## Cd3Hg2Te5 [R3m]
PET-MAD-S 1.6 (machine-learned potential) results
formation energy: -0.43 eV/atom

## Sn₂CGe [I-42d]
GGA-PBEsol results
formation energy: 0.51 eV/atom

## Mg4PdAg2 [R-3m]
r²SCAN results
formation energy: -0.30 eV/atom

## WHf₃S₈ [P-6m2]
r2SCAN+rVV10 results
formation energy: -1.41 eV/atom

## K₂In₂SiGe₃O₁₂ [P1]
SevenNet-0 (machine-learned potential) results
formation energy: -1.92 eV/atom

## BeHg₄S₄Te [R3m]
HSE results
formation energy: -0.29 eV/atom

## LaPt₂CuSi₂ [P-3m1]
r2SCAN+SOC results
formation energy: -0.88 eV/atom

## CsNO3 [R32]
vdW-DF-cx results
formation energy: -1.28 eV/atom
expt.: CsNO3 (P31): formation enthalpy -506.1 kJ/mol (298.15 K, National Bureau of Standards evaluation of thermochemical measurements)